Calculated properties

- AcHgO6I (space group P312), neutral Ac interstitial, 27-atom cell: r2SCAN calculated max. energy gap near E_F 1.141 eV, calculated highest occupied to lowest unoccupied eigenvalue gap 0.000 eV
- P (space group Amm2, #38), substitutional C (site 4 of 4), 1 out of 24: HSE06+D3(BJ) calculated max. energy gap near E_F 0.364 eV, calculated highest occupied to lowest unoccupied eigenvalue gap 0.000 eV; vs experiment: undoped P (black phosphorus): band gap 0.3 eV (multilayer)
- Ga₂BP₃ (space group P3m1, #156), neutral P vacancy (next to 3 B and 1 Ga), 24-atom simulation cell: TASK calculated max. energy gap near E_F 0.870 eV, calculated highest occupied to lowest unoccupied eigenvalue gap 0.870 eV
- Sn₂GeSiO₈ (space group Imm2, #44), neutral F in an interstitial position, 36-atom simulation cell: PBEsol+D3(BJ) calculated max. energy gap near E_F 1.265 eV, calculated highest occupied to lowest unoccupied eigenvalue gap 1.265 eV
- NbTaMgBa₃O₉ (space group P3m1, #156): optPBE-vdW calculated max. energy gap near E_F 3.131 eV, calculated highest occupied to lowest unoccupied eigenvalue gap 3.131 eV
- TiBr2 (space group C2/m), neutral Br vacancy (site 2 of 2), 36-atom cell: HISS (remark: doubtful: the cells may be in different spin or electronic states, so their differences needn't come from the stated change) calculated max. energy gap near E_F 1.952 eV
- Zn₂CdSSe₂ (space group I4̄m2, #119), neutral Zn-on-Cd antisite defect, 30-atom simulation cell: PBEsol calculated max. energy gap near E_F 1.058 eV, calculated highest occupied to lowest unoccupied eigenvalue gap 1.058 eV
- Cd₃Hg₄ZnTe₈ (cadmium mercury zinc telluride) (space group Pm, #6), neutral Te vacancy (site 6 of 8), 32-atom simulation cell: M06-SX calculated max. energy gap near E_F 1.065 eV, calculated highest occupied to lowest unoccupied eigenvalue gap 1.065 eV
- ordered Si₀.₅Ge₀.₂₅Sn₀.₂₅ (space group P3̄m1, #164), neutral Si-on-Sn antisite defect, 32-atom simulation cell: HSE06 calculated max. energy gap near E_F 0.567 eV, calculated highest occupied to lowest unoccupied eigenvalue gap 0.567 eV
- ZnPb₃STe₃ (space group Amm2, #38), Cl substituting for S, 1 out of 4: HSE06 calculated max. energy gap near E_F 1.286 eV, calculated highest occupied to lowest unoccupied eigenvalue gap 0.000 eV
- InAgSiSe₄ (space group I4̄, #82), Cd substituting for Ag, x_Cd = 20%: HSE06 calculated max. energy gap near E_F 2.079 eV, calculated highest occupied to lowest unoccupied eigenvalue gap 0.000 eV
- PbSe2 (space group I4/mcm), Lu substituting for Pb, 25% Lu: HSE06 calculated max. energy gap near E_F 0.682 eV, calculated highest occupied to lowest unoccupied eigenvalue gap 0.000 eV
- TiHf₃S₇Se (space group Cm, #8): HSE06+D3(BJ) calculated max. energy gap near E_F 1.051 eV, calculated highest occupied to lowest unoccupied eigenvalue gap 1.051 eV
- MoWS₂Se₂ (space group Pmn2₁, #31), Ga substituting for W, 1 out of 4: SCAN+rVV10 calculated max. energy gap near E_F 0.306 eV, calculated highest occupied to lowest unoccupied eigenvalue gap 0.000 eV; vs experiment: MoWS2Se2 (alloy, P63/mmc): optical gap 1.74 eV (nanostructure, UV-Vis absorbance)
- Ga₂In₅P₄As₃ (space group Cm, #8): mBEEF calculated max. energy gap near E_F 0.270 eV, calculated highest occupied to lowest unoccupied eigenvalue gap 0.270 eV
- CdIn₂O₄ (cadmium indium oxide) (space group I4₁/amd, #141), Na substituting for In, 1 out of 8: r2SCAN0 (remark: doubtful) calculated max. energy gap near E_F 1.754 eV
- FeAsO₄ (space group Pmn2₁, #31): ωB97X (remark: not the ground state) calculated max. energy gap near E_F 7.968 eV, calculated highest occupied to lowest unoccupied eigenvalue gap 7.968 eV, maximum local spin moment 4.270 Bohr magnetons; vs experiment: FeAsO4 (P21/c): ordered moment 4.01 μB (for Fe, 4.2 K, time-of-flight neutron powder diffraction)
- Cs₂TeCl₄I₂ (space group I4/m, #87), neutral Cl-on-I antisite defect, 36-atom simulation cell: HSE06 calculated max. energy gap near E_F 2.383 eV, calculated highest occupied to lowest unoccupied eigenvalue gap 2.383 eV
- Al₅Ga₂PAs₆ (space group Cm, #8), neutral Ga-on-Al antisite defect (site 5 of 5), 28-atom simulation cell: PBEsol+D3 calculated max. energy gap near E_F 1.279 eV, calculated highest occupied to lowest unoccupied eigenvalue gap 1.279 eV
- SnGeSi2O8 (space group P2/m), Ga substituting for Sn, 1 in 4: HSE06 calculated max. energy gap near E_F 4.660 eV, calculated highest occupied to lowest unoccupied eigenvalue gap 0.000 eV
- wurtzite GaP, Bi substituting for Ga, x_Bi = 12.5%: HSE06 calculated max. energy gap near E_F 0.649 eV, calculated highest occupied to lowest unoccupied eigenvalue gap 0.649 eV; vs experiment: GaP (P63mc): band gap 2.19 eV (nanostructure, film, 10 K, photoluminescence excitation)
- Mg₃Al₂Se₆ (magnesium aluminum selenide) (space group R3, #146), neutral Al-on-Mg antisite defect, 33-atom simulation cell: HSE06 calculated max. energy gap near E_F 2.289 eV, calculated highest occupied to lowest unoccupied eigenvalue gap 0.340 eV, total magnetic moment per cell 1 Bohr magnetons, maximum local spin moment 0.180 Bohr magnetons
- Pb₆S₅Se (space group P3̄m1, #164), N substituting for S (site 2 of 3), 1 out of 15: AM05 calculated max. energy gap near E_F 0.341 eV, calculated highest occupied to lowest unoccupied eigenvalue gap 0.000 eV
- RbKAuP (rubidium potassium gold phosphide) (space group Ama2, #40), neutral H in an interstitial position, 32-atom simulation cell: MGGAC calculated max. energy gap near E_F 1.321 eV, calculated highest occupied to lowest unoccupied eigenvalue gap 0.000 eV